Computed values

Formula  Symmetry  Case  Method  V/N [Å^3/atom]  lab value
VZr  Pm-3m  -1.2% uniaxial strain parallel to [001]  MACE-MPA-0 (machine-learned potential)  18.4  -
CdSiN2  R3m  -0.5% biaxial strain in the (0001) plane  PET-MAD-S 1.6 (machine-learned potential)  12.0  -
K2PbCuCl6  Fm-3m  under 1.5 GPa  MACE-MPA-0 (machine-learned potential)  27.4  -
Se  C2/m  -  r2SCAN meta-GGA  22.9  Se (P21/c): volume = 30.13 Å³/atom (diffraction)